Calculated properties

GAM predicts that a Mo atom occupying an Al lattice site (6-fold site) in theta-aluminum oxide (1 in 12) (remark: doubtful: it includes the strain energy of another functional's geometry) has a substitutional energy of 3.98 eV.
hybrid DFT (HSE06) gives BiYO2Se in Cmcm a calculated bandgap of 2.27 eV.
rev-vdW-DF2 gives a sheet of Mg3Sn5O8 in Cmm2 (1 layer) a directionally averaged hole effective mass (harmonic mean) of 2.911 m_e.
AM05 predicts that the cesium manganese bismuth chloride CsMnBiCl6 in P312 (remark: doubtful: it includes the strain energy of another functional's geometry) has an E_form of -1.32 eV atom⁻¹.
hybrid DFT (HSE06) predicts that xifengite (Fe5Si3) has a largest local magnetic moment (spin contribution) of 2.590 Bohr magnetons. Experimentally, it has an ordered moment of 1.05 μB (Mn5Si3 type, for Fe, one of two inequivalent Fe sites).
DFT (PBEsol) predicts that the calcium copper platinum germanide Ca2Cu4PtGe3 in P-4m2 has a N(E) within ~0.4 eV of E_F of 0.394 states/eV per atom.
DFT (PBEsol) predicts that a neutral Cd-site vacancy in ordered Cd0.5Hg0.5Se0.5Te0.5 in R3m (28-atom cell, from the pure elements) has a defect formation energy of 2.28 eV.
r²SCAN+D3(BJ) predicts that an isolated sheet of Mo2NbS2Se4 in Cm (1 layer) has an electron work function of 5.65 eV.
SevenNet-0+D3(BJ) (machine-learned potential) gives a Ge atom occupying a Pb lattice site (8-fold site) in orthorhombic PZO (1 in 8) a substitutional energy of 0.20 eV.
DFT (LDA) gives a sheet of Hf5S8Se2 in C2/m (2 layers) an electron affinity (EA) of 5.39 eV.
PBEsol+SOC gives the (001) surface of MnP-type FeAs in Pnma (5.9 Å film) (remark: not the ground state) a calculated bandgap of 0.00 eV. As measured, bulk FeAs (Pnma) has a band gap of 0 eV (metallic, no gap).
DFT (PBEsol) predicts that the tantalum niobium molybdenum phosphide Ta2Nb2MoP5 in P-6m2 has a N(E) within ~0.4 eV of E_F of 0.301 states/eV per atom.